Calculated properties

According to PBEsol, InGa3PSb3 (Cm, no. 8) has a formation energy per atom of -0.1 eV/atom. According to r2SCAN, a (11-20) slab of Ag (elemental silver) (R-3m, no. 166) (7.1 Å thick) has a mean density of states in a window of roughly ±0.2 eV centred on E_F of 0.251 states/eV per atom. At the rev-vdW-DF2 level, a sheet of GeBiSbTe4 (Pm) (1 layer) shows a formation energy per atom of -0.1 eV/atom. According to rev-vdW-DF2, CrAlO2Cl2 (Pmm2, no. 25) has a maximum site-projected spin moment of 2.808 μB. As measured, Hf3N2 (R-3m) has a = 3.206, c = 23.26 Å (ε, X-ray powder diffraction). According to r2SCAN, η-Hf3N2 has a unit-cell parameter a of 3.209 Å, a unit cell dimension c of 23.31 Å, a D_calc of 13.50 g/cm³, a mean nearest-neighbour distance of 2.268 Å and a shortest interatomic distance of 2.248 Å. According to PBE, Hf2ZrS6 (C2/m, no. 12) (remark: doubtful: it includes the strain energy of another functional's geometry) has a formation energy per atom of -1.6 eV/atom. At the GLLB-SC level, a (11-20) slab of MgHgSe2 (P3m1, no. 156) (4.3 Å thick) shows a calculated minimum direct band gap of 3.888 eV. According to LDA, Zn substituting for Al in SiAl2 (I4/mmm) (1 in 18) (remark: doubtful: it includes the strain energy of another functional's geometry) has a substitution energy E_sub of 0.2 eV. According to PET-OMAD-S (machine-learned potential), V_N^0 (next to 1 Nb and 4 Ti) in TiNbCN (P-6m2, no. 187) (36-site supercell, all Δμ = 0 relative to the elemental phases) has an energy of formation of 3.5 eV. According to PBE, a neutral Ti vacancy in a sheet of TiSTe (under +1% of biaxial strain in its plane, 36-atom cell, from the pure elements) has an energy of formation of 3.7 eV. According to PBEsol, a neutral Si vacancy (site 1 of 4) in Pt3PdSi4 (Pm) (32-atom cell, from the pure elements) has an energy of formation of 1.1 eV. According to PBE, the (10-11) surface of PdIr (R-3m) (4.7 Å film) has a WF of 5.2 eV. At the PBEsol level, Ga_Sn in SnSi3 (Pmma, no. 51) (12.5% Ga doping) shows a mean density of states in a window of roughly ±0.4 eV centred on E_F of 0.128 states/eV per atom. When ZnSe (F-43m) is measured, the ionisation energy is 6.76 eV. At the LDA level, a (10-10) slab of wurtzite zinc(II) selenide (7.0 Å thick) shows a valence band maximum below the vacuum level of 5.9 eV. According to PBE, a (010) slab of ZrTi2N3 (Immm, no. 71) (4.4 Å thick) has a WF of 2.6 eV. According to r2SCAN, Ba substituting for K in KMgH3 (Pm-3m) (1 in 8) (remark: doubtful) has a substitution energy E_sub of 0.3 eV. When the (110) surface of GaP (F-43m) is measured, the ionisation energy is 6.01 eV ((110) face). According to PBE, a (110) slab of zinc blende gallium(III) phosphide (F-43m, no. 216) (13.5 Å thick) has a valence band maximum below the vacuum level of 5.3 eV. In the lab, MgZnO2 (alloy, P63mc) shows a band gap of 4.5 eV (film). According to PBEsol, the (010) surface of MgZnO2 (C2/m) (7.6 Å film) has a calculated minimum direct band gap of 0.796 eV. In experiments on Zr (α (hcp), P63/mmc), the mean surface energy is 1.9 J/m². According to PET-MAD-S 1.6 (machine-learned potential), the (0001) surface of α-Zr (P63/mmc) (7.8 Å film) has a surface energy per unit area of 1.8 J m⁻². At the PBEsol level, Zn substituting for Ag in delafossite AgInO2 (R-3m) (1 in 7) shows a substitution energy E_sub of -0.7 eV. At the r2SCAN+D3(BJ)-ATM level, a (110) slab of pyrite iridium dioxide (6.9 Å thick) shows a surface energy per unit area of 2.4 J m⁻². At the PBEsol level, Pb_Sb (site 2 of 2) in a sheet of BiSb3O4Br4 (1-in-6 replacement) (remark: doubtful) shows a WF of 6.5 eV. According to PBE, a (010) slab of Cu2SnS3 (dicopper tin trisulfide) (Cc, no. 9) (16.9 Å thick) has an EA of 4.8 eV. At the rev-vdW-DF2 level, a 2D sheet of HfNbS4 (P2/m, no. 10) (1-layer slab) shows a formation energy per atom of -1.4 eV/atom.